First-principles data

* YScAgCu, slab model of the (110) surface, t ≈ 10 Å, outermost Y atoms replaced with Lu: r2SCAN meta-GGA computed E_g 0.00 eV
* Zr4N3 in I4/mmm, (100) face, 11.4 Å thick: HSE06 hybrid DFT computed E_g 0.00 eV
* Tl4ZrTe4 in C2/m, (110) face, 8.1 Å thick: HISS+SOC computed E_g 1.53 eV
* Sr2Pd2Zn3 in C2/m: HSEsol computed E_g 0.00 eV
* NiCuTe in F-43m: HSE06 hybrid DFT computed E_g 0.00 eV
* ScPdSi in P-6m2, (11-20) face, 6.3 Å thick: HSE06 hybrid DFT computed E_g 0.00 eV [experiment: bulk ScPdSi (Pnma): band gap = 0 eV (a metal, no gap)]
* La3ZnAl3Si2 in P-62m: DFT (PBEsol) computed E_g 0.00 eV
* Ca4Sb2N in I4/mmm, (100) surface, 9.5 Å film: HSE06 hybrid DFT computed E_g 0.00 eV